DFT results

zinc-blende NiO / GGA-PBE / volume 11.3 Å³/atom [observed: NiO (Fm-3m): volume = 9.11 Å³/atom (diffraction)]
orthorhombic ZnGeN₂ / PET-OMAD-S (machine-learned potential) / volume 11.3 Å³/atom [observed: volume = 11.40 Å³/atom (diffraction)]
hexagonal NbCuK₂O₄ in P6̄m2, No. 187 / GGA-PBEsol / formation enthalpy -1.62 eV/atom
MoSSe, two-dimensional crystal / GGA-PBE / valence band maximum below the vacuum level 5.59 eV
B19 IrW / LDA (VWN) / density of states within about 0.2 eV of the Fermi energy 0.626 states/eV per atom / mean Fermi velocity ⟨v_F⟩ 5.760 10⁵ m/s
hexagonal Nb₅HfN₆ in P6̄m2, No. 187 / rSCAN / density of states within about 0.4 eV of the Fermi energy 0.221 states/eV per atom
tetragonal CuZnO₂ in P4mm, No. 99 / rev-vdW-DF2 / formation enthalpy -0.86 eV/atom
FeN in I4/mmm / r2SCAN+rVV10 / magnetization M 0.00 μB per atom
orthorhombic Ti₂HfPb₃O₉ in Cmmm, No. 65 / r²SCAN / calculated E_g 2.46 eV
ReO3-type WO₃ / GW (G0W0 from PBEsol) / calculated E_g (direct) 2.224 eV [observed: WO3 (P21/c): smallest direct gap = 3.5 eV (direct optical gap, photoelectrochemical)]
trigonal InGa₂P₂Sb in P3m1, No. 156 / GGA-PBE (remark: without LO-TO splitting) / highest-frequency Γ mode without LO–TO splitting 338 1/cm
tetragonal NbHfO₄ in P4̄m2, No. 115, at 10 gigapascals / GGA-PBEsol / unit-cell edge length a 3.502 Å / lattice constant c 4.938 Å / mass density 9.198 g/cm³ / ⟨d_NN⟩ 2.045 Å / min. Hf–1NN distance 2.055 Å / d_max from Hf to its first coordination shell 2.262 Å
tetragonal Pb₂Pd in I4/mcm, No. 140, biaxially strained by +4.5% in the (001) plane / GGA-PBE / density of states within about 0.2 eV of the Fermi energy 0.578 states/eV per atom / ΔE vs. the undeformed cell 29.20 meV per atom / avg. in-plane stress (+ = tension) 3.954 GPa
TaC in P63/mmc / LDA (remark: without LO-TO splitting) / highest-frequency Γ mode without LO–TO splitting 731 1/cm
Cd3MgSe3Te in P3m1 / GGA-PBEsol / electron band mass 0.08 mₑ
hexagonal WSeTe in P6̄m2, No. 187, biaxially strained by -1% in the (0001) plane / rev-vdW-DF2 / unit-cell edge length a 3.381 Å / lattice constant c 13.68 Å / mass density 9.574 g/cm³ / ⟨d_NN⟩ 2.638 Å / min. Se–1NN distance 2.562 Å / d_max from Se to its first coordination shell 2.562 Å